Calculated properties

compound, symmetry, system, functional, remark, result, measured
HfTeH2, R3m, -, DFT (PBEsol), -, density 9.475 g cm⁻³; mean nearest-neighbour distance 2.237 Å; lattice parameter a 3.555 Å; c-axis lattice parameter 14.80 Å; mean bond length between the Te site and its 14 nearest neighbours 3.042 Å, -
AlHf₂C MAX phase, -, -, HSE03, -, mean atomic volume 16.6 Å3/atom, -
Ba2CoAgC, P4/mmm, -, hybrid DFT (HSE06), -, E_form 0.23 eV atom⁻¹, -
hexagonal AuHf₄SiC₂, No. 187, -, DFT (PBEsol), -, room-temperature resistivity 34.2 micro-ohm cm, -
monoclinic ScLaGe₂O₇, No. 5, -, DFT (LDA), doubtful: it includes the strain energy of another functional's geometry, E_form -2.84 eV atom⁻¹, -
WNi2, Immm, -, SevenNet-l3i5 (machine-learned potential), -, E_form -0.11 eV atom⁻¹, -
orthorhombic AlWSe₄, No. 65, -, SOGGA, -, mean atomic volume 21.6 Å3/atom, -
MgAu2SnSe3Te, Cm, -, DFT (r2SCAN), without LO-TO splitting, ω_max(Γ) 288 cm-1, -
orthorhombic AuRbS, No. 63, -, DFT (r2SCAN), without LO-TO splitting, ω_max(Γ) 327 cm-1, -
cubic Al₂Pd, No. 225, -, PET-OMAD-S (machine-learned potential), -, arithmetic mean of the Voigt and Reuss shear moduli 44.61 GPa; VRH-averaged elastic modulus E 119.3 GPa; elastic stiffness c11 170.7 GPa; elastic stiffness c12 97.45 GPa; elastic stiffness c44 50.92 GPa; Poisson's ratio ν_H in the Hill approximation 0.337, -
hexagonal CuCo, No. 194, -, DFT (r2SCAN), -, magnetization M 0.90 μ_B/atom, -
ilmenite NbNaO₃, -, (0001)-plane biaxial strain: -1%, DFT (PBEsol), -, "calculated direct gap E_g,dir 4.183 eV", "unstrained NbNaO3 (Pbcm): smallest direct gap = 4.45 eV (295 K, spectroscopic ellipsometry)"
TiW4, R-3m, -, PET-OMat-S (machine-learned potential), -, bulk modulus B_0 252 GPa, -
cubic Tl₂ZnMgF₆, No. 225, -, DFT (LDA), -, effective mass of electrons 0.42 m_e, -
triclinic ScKTeSe, No. 1, -, DFT (PBEsol), -, bulk modulus B_0 37 GPa, -
orthorhombic WZrSi, No. 46, -, rSCAN, -, calculated band gap 0.00 eV, -
trigonal ZnHgMg₄O₆, No. 164, -, hybrid DFT (HSE06), -, calculated band gap 2.60 eV, -
orthorhombic Al₂FeY, No. 63, -, DFT (PBEsol), -, mean atomic volume 17.4 Å3/atom, -
tetragonal In₃CuP₂Se₂, No. 115, -, PET-OMAD-S (machine-learned potential), -, bulk modulus B_0 62 GPa, -
cubic InIr₄Y, No. 216, -, DFT (LDA), -, mean density of states in a window of roughly ±0.2 eV centred on E_F 1.018 states/eV per atom, -
cubic GaLu₃C, No. 221, -, PBEsol+U, -, mean atomic volume 20.2 Å3/atom, -
monoclinic La₄CSeS₂, No. 10, -, DFT (r2SCAN), -, calculated band gap 0.00 eV, -
rhombohedral MgRb₂C₂O₆, No. 166, -, hybrid DFT (HSE06), -, "calculated direct gap E_g,dir 6.205 eV", -
Ta2N, P63/mmc, -, r²SCAN+rVV10, -, calculated band gap 0.00 eV, "Ta2N (hexagonal, P63/mmc): band gap = 0 eV (metallic, no gap)"
tetragonal Mo₃W₅, No. 115, -, HISS, -, calculated band gap 0.00 eV, -
tetragonal AlGaSrS₄, No. 125, -, PET-OMAD-S (machine-learned potential), -, arithmetic mean of the Voigt and Reuss shear moduli 22.44 GPa; VRH-averaged elastic modulus E 56.22 GPa; elastic stiffness c11 61.88 GPa; elastic stiffness c12 20.69 GPa; elastic stiffness c13 18.94 GPa; elastic stiffness c33 109.7 GPa, -
Pt3Pd, I4/mmm, +3% biaxial strain in the (001) plane, DFT (r2SCAN), -, lattice parameter a 4.057 Å; c-axis lattice parameter 7.462 Å; density 18.71 g cm⁻³; mean nearest-neighbour distance 2.756 Å; shortest center-to-vertex distance in the Pd coordination polyhedron 2.756 Å; maximum first-shell bond length around palladium 2.868 Å, -
Na2CsNbO4, I-42m, "-3% biaxial strain in the (001) plane, other dimensions held", DFT (PBEsol), -, lowest zone-center optical phonon frequency (negative if imaginary) 92.67 cm-1; average high-frequency dielectric constant 3.108; directionally averaged long-wavelength refractive index 1.763; extraordinary minus ordinary refractive index 0.013, -
tetragonal Mo₂PbSrO₈, No. 82, -, DFT (r2SCAN), -, density 5.748 g cm⁻³; mean nearest-neighbour distance 1.912 Å; lattice parameter a 5.434 Å; c-axis lattice parameter 12.03 Å; mean interatomic distance between lead and its 8 nearest neighbouring atoms 2.622 Å; mean interatomic distance between strontium and its 8 nearest neighbouring atoms 2.603 Å, -
tetragonal InNi₃, No. 139, -, DFT (PBEsol), -, bulk modulus B_0 179 GPa, -
rhombohedral Cd₄BeSe₅, No. 160, -, DFT (r2SCAN), -, density 5.350 g cm⁻³; mean nearest-neighbour distance 2.526 Å; lattice parameter a 4.193 Å; c-axis lattice parameter 52.20 Å; mean bond length between the Be site and its 4 nearest neighbours 2.420 Å, -
tetragonal CuAuPd₂, No. 123, -, DFT (r2SCAN), without LO-TO splitting, ω_max(Γ) 211 cm-1, -